First-principles data

When antiperovskite Sr3SnO (-0.8% uniaxial strain along [001]) is calculated with SCAN, the strain energy is 0.850 meV/atom and the stress along the uniaxial loading direction (positive for tension) is -0.861 GPa.
When Sr3CaS4 (Cmmm) is calculated with r2SCAN, the ΔHf is -2.47 eV atom⁻¹.
We ran PBEsol on HfCo2Ag (P4/mmm) (remark: without LO-TO splitting) and found that its highest Γ-point phonon frequency is 249 1/cm.
When SnAs4Se7 (P-3m1) is calculated with rVV10, the elastic stiffness coefficient c44 is 28.40 GPa and the Hill-averaged Poisson ratio is 0.247.
When Al5N2PAs2 (R3m) (at 2 GPa) is calculated with PBE0, the calculated lowest direct bandgap is 0.608 eV.
When BeZnS2 (P-4m2) (+3% uniaxial strain along [001]) is calculated with mBEEF, the strain energy is 4.084 meV/atom and the stress along the uniaxial loading direction (positive for tension) is 2.461 GPa.
When YZn2 (P-62m) is calculated with SevenNet-0 (machine-learned potential), the lowest Γ-point phonon frequency excluding acoustic modes (imaginary reported as negative) is 70.67 1/cm.
We ran HSE06 on Pt2Ag (I4/mmm) and found that its calculated bandgap energy is 0.00 eV.
We ran MS-B86bl on Sr2Ca2Ru4SiGe3 (I4mm) (+1.6% biaxial strain in the (001) plane) and found that its density of states within about 0.4 eV of the Fermi energy is 0.383 states/eV per atom.
When AgHgAsO4 (I-4) is calculated with HSE06, the crystallographic density Dx is 6.009 g/cc, the average nearest-neighbor distance is 1.871 angstrom, the a-axis length is 5.000 angstrom and the average Hg-site bond length (4 nearest neighbors) is 2.236 angstrom.
We ran HSE06 on SrCu5 (F-43m) and found that its volume per atom is 16.1 A^3/atom. When SrCu5 (P6/mmm) is measured, the volume is 16.21 Å³/atom (diffraction).
When Ag4LiI5 (R-3m) (on the lattice of Na4LiI5) is calculated with PBEsol (remark: doubtful), the average high-frequency dielectric constant is 6.363 and the n∞ (orientational average) is 2.522.
We ran AFQMC on LiBaP (P-6m2) and found that its cohesive energy is 3.389 eV atom⁻¹.
When Au3Pd2 (Immm) is calculated with r2SCAN, the lowest Γ-point phonon frequency excluding acoustic modes (imaginary reported as negative) is 59.31 1/cm.
When Co3Nb2O8 (P-1) is calculated with r2SCAN, the ΔHf is -2.11 eV atom⁻¹.
We ran PET-MAD-S 1.6 (machine-learned potential) on La6Cd3In (Pmm2) and found that its bulk modulus is 46 GPa.
When AlAsSiSe (P3m1) is calculated with rev-vdW-DF2, the mh* (harmonic average over directions) is 0.328 m_e, the VRH shear modulus G is 19.06 GPa, the Young's modulus (Voigt–Reuss–Hill average) is 47.50 GPa, the elastic stiffness coefficient c11 is 112.9 GPa and the elastic stiffness coefficient c12 is 25.59 GPa.
When AuGeAs2 (C2/m) (+3% biaxial strain in the (100) plane) is calculated with r2SCAN, the lowest Γ-point phonon frequency excluding acoustic modes (imaginary reported as negative) is 41.68 1/cm.
We ran WC on InGaBP3 (P3m1) (remark: doubtful: it includes the strain energy of another functional's geometry) and found that its ΔHf is -0.02 eV atom⁻¹.
When SnPb2CGe2 (I-4m2) is calculated with PBEsol, the volume per atom is 26.0 A^3/atom.
When Ba2CdO3 (P-3m1) is calculated with mBEEF, the volume per atom is 18.4 A^3/atom.
When BeMn2O8 (P-3m1) is calculated with rVV10, the lowest Γ-point phonon frequency excluding acoustic modes (imaginary reported as negative) is -67.05 1/cm.
We ran HSE06 on stannite Ag2CdSnS4 (on the lattice of Ag2ZnSnS4) and found that its calculated lowest direct bandgap is 1.482 eV.
We ran r2SCAN on niobium nitride (NbN) (I41md) (-1.2% biaxial strain in the (001) plane) and found that its a-axis length is 2.870 angstrom, its c is 10.36 angstrom, its crystallographic density Dx is 8.321 g/cc, its average nearest-neighbor distance is 2.200 angstrom, its shortest Nb nearest-neighbour distance is 2.200 angstrom and its maximum first-shell bond length around niobium is 2.257 angstrom. Experiment gives unstrained NbN (hexagonal) a density of 8.43 g/cm³.